DFT results

| Crystal | Symmetry | Case | Theory | Remark | Result | experiment |
|---|---|---|---|---|---|---|
| Hg1 Sb4 Sn2 Zn1 | I-4, #82 | at 4.5 gigapascals | r2SCAN | - | lowest optical phonon at the zone centre (negative if imaginary) 21.98 cm⁻¹ | - |
| Gd2La2O3N | Pm | - | r2SCAN | - | bulk modulus 140 GPa | - |
| rhombohedral Bi2Te3 | R-3m | +3% uniaxial strain along [11-20] | SCAN+rVV10 | - | volume 34.5 Å³ per atom | unstrained Bi2Te3 (R-3m): volume = 33.87 Å³/atom (diffraction) |
| InGa5Bi6 | P3m1 | -2% biaxial strain in the (0001) plane | LDA | - | computed band gap 0.00 eV | - |
| ScCuCoGa | F-43m | - | r2SCAN | doubtful: a missing or small moment may come from starting with too little spin, or none | density of states within about 0.2 eV of the Fermi level 0.726 states/eV per atom; mean Fermi velocity 3.793 10⁵ m/s; Drude plasma energy (mean over directions) 4.673 eV; resistivity times mean free path, ρλ (mean over directions) 9.146 10⁻¹⁶ Ω m² | - |
| Ni1 Ta1 | P2_1/m, #11 | - | HSE06 | - | volume 14.1 Å³ per atom | - |
| HfPbO4 | Pmmm | - | HSE06 | - | computed band gap 1.72 eV | - |
| C1 Ge3 | R-3m, #166 | - | PET-OMat-S (machine-learned potential) | - | volume 17.7 Å³ per atom | - |
| Cs2SiCl5Br | I4mm | on the lattice of Cs2GeCl5Br | r2SCAN | - | lowest optical phonon at the zone centre (negative if imaginary) 48.41 cm⁻¹; mean electronic relative permittivity 2.677; long-wavelength refractive index (mean over directions) 1.636; birefringence (extraordinary less ordinary index) 0.013 | - |
| Bi1 Li2 Te4 Y1 | P2/m, #10 | - | AM05 | - | computed smallest direct gap 1.431 eV | - |
| Ca1 Cl4 Sn1 | C2/m, #12 | lattice parameters set to CaSnBr4 values | HSEsol | - | computed band gap 3.81 eV | - |
| In2 S1 Sn2 Te4 | P-3m1, #164 | - | LDA | without LO-TO splitting | top optical phonon 182 cm⁻¹ | - |